DFT results

- rhombohedral NiLaO3: r2SCAN meta-GGA N(E) within ~0.2 eV of E_F 0.314 states/eV per atom
- Sn2CaSrO6 (space group P4/mmm, #123): r2SCAN meta-GGA V/N 13.2 Å3/atom
- titanium disulphide (space group P-3m1, #164): WC N(E) within ~0.2 eV of E_F 0.192 states/eV per atom, mean Fermi velocity ⟨v_F⟩ 3.462 10⁵ m/s
- wurtzite ZnTe (space group P63mc): DFT (PBE) V/N 29.5 Å3/atom; vs measured: volume = 27.59 Å³/atom (diffraction)
- ordered Mg0.5Zn0.5O (space group R3m, #160), +0.5% biaxial strain in the (0001) plane: GLLB-SC computed minimum vertical band gap 3.758 eV; vs measured: Mg0.5Zn0.5O (alloy, P63mc): band gap = 4.5 eV (film)
- InAlSc4N6 (space group C2/m, #12), +1% uniaxial strain along [010]: PET-OMAD-S (machine-learned potential) V/N 11.0 Å3/atom
- ordered HfSe0.5Te1.5 (space group P3m1, #156): r2SCAN meta-GGA N(E) within ~0.2 eV of E_F 0.168 states/eV per atom
- CuTa (space group P4/mmm, #123): PW91 (remark: doubtful: it includes the strain energy of another functional's geometry) ΔE_f 0.12 eV/atom
- PbSiCSn (space group Pmm2, #25), +2% uniaxial strain along [010], other dimensions held: rev-vdW-DF2 N(E) within ~0.2 eV of E_F 0.279 states/eV per atom, mean Fermi velocity ⟨v_F⟩ 8.578 10⁵ m/s, uniaxial stress σ (positive in tension) 1.634 GPa
- tetragonal BaTiO3 (space group P4mm): SevenNet-l3i5+D3(BJ) (machine-learned potential) ΔE_f -3.18 eV/atom; vs measured: formation enthalpy = -1660 kJ/mol (298 K, Barin's thermochemical tables)
- TiHgK2Te4 (space group I-42m, #121): MACE-MPA-0+D3(BJ) (machine-learned potential) (remark: without LO-TO splitting) maximum zone-center phonon frequency (no LO-TO splitting) 248 cm⁻¹
- GaAlAsSb (space group Pmm2): MACE-MPA-0 (machine-learned potential) Voigt–Reuss–Hill shear modulus 28.20 GPa, Hill Young's modulus E_H 72.41 GPa
- CuK5Sb2 (space group R-3m, #166), +2.4% biaxial strain in the (0001) plane, other dimensions held: DFT (PBEsol) (remark: doubtful) ⟨ε_∞⟩ 6.926, directionally averaged long-wavelength refractive index 2.632
- ordered Fe2As0.5P0.5 (space group P4mm, #99), -1.2% biaxial strain in the (001) plane: revPBE magnetic moment 0.00 Bohr magnetons per atom
- ordered AlP0.75As0.25 (space group Amm2, #38), +2% biaxial strain in the (001) plane, other dimensions held: DFT (PBE) average distance from each atom to its closest neighbor 2.426 Å, minimum first-shell distance around Al 2.411 Å, longest Al bond length in the first coordination shell 2.487 Å
- GeCo (space group Pm-3m, #221), spins ferromagnetic: DFT (PBEsol) maximum local spin moment 0.842 μ_B
- orthorhombic chromium monoboride, +0.8% biaxial strain in the (001) plane: DFT (PBEsol) V/N 8.2 Å3/atom; vs measured: unstrained CrB (Cmcm): volume = 8.50 Å³/atom (diffraction)
- cooperite (platinous sulfide), +1.8% shear strain between [110] and [001]: GFN1-xTB (tight binding) (remark: doubtful: it relaxed to a cell whose proportions differ from the given one's by over 8%) wavenumber of the lowest-lying optical phonon at the Brillouin zone centre (negative if imaginary) 75.96 cm⁻¹
- SnHfS2Se2 (space group P3m1, #156), -2.25% uniaxial strain along [11-20]: DFT-LDA computed minimum vertical band gap 1.172 eV
- In4PAsSb2 (space group I-4): DFT-LDA bulk elastic modulus 55 GPa
- shandite-type Pb2Ni3Se2: DFT (PBEsol) cell length a 5.573 Å, lattice parameter c 14.23 Å, density 9.743 g/cc, average distance from each atom to its closest neighbor 2.438 Å, minimum first-shell distance around Ni 2.283 Å, longest Ni bond length in the first coordination shell 2.283 Å; vs measured: a = 5.617, c = 14.286 Å (diffraction)
- iron(III) oxychloride, nanosheet: PBE+U (remark: not the ground state) computed band-gap energy 1.25 eV
- wurtzite magnesium monoxide (space group P63mc, #186): DFT (PBEsol) (remark: without LO-TO splitting) maximum zone-center phonon frequency (no LO-TO splitting) 526 cm⁻¹; vs measured: MgO (rocksalt, Fm-3m): highest zone-centre phonon = 396.5 cm⁻¹ (single crystal, 295 K, infrared reflectance)
- Al3Ga3AsP5 (space group P1, #1): GW (G₀W₀@PBE) computed band-gap energy 2.07 eV
- NiCoSi (space group F-43m, #216), on the lattice of PtNiSi: DFT-LDA magnetic moment 0.51 Bohr magnetons per atom
- HfAl2CaO6 (space group Imm2, #44): SevenNet-l3i5 (machine-learned potential) wavenumber of the lowest-lying optical phonon at the Brillouin zone centre (negative if imaginary) -150.1 cm⁻¹
- Sn3TiS4Se4 (space group P3m1, #156), -0.75% biaxial strain in the (0001) plane: PBE+D3(BJ) (remark: doubtful: the gap is so narrow that the bands may be crossed or inverted) computed band-gap energy 0.11 eV
- Cu4EuP2 (space group P42/mnm, #136): PBE+U magnetic moment 0.99 Bohr magnetons per atom
- CoSrF4 (space group I4/mcm, #140): PBE+U ΔE_f -3.25 eV/atom
- Sn3BaO4 (space group Cm, #8), on the lattice of PbSn3O4: DFT (PBE) computed minimum vertical band gap 0.945 eV
- cubic perovskite PbSnO3 (space group Pm-3m): r2SCAN meta-GGA ΔE_f -1.64 eV/atom
- Na5PF2 (space group P4/mmm), at 12 GPa: rSCAN (remark: doubtful) N(E) within ~0.2 eV of E_F 0.085 states/eV per atom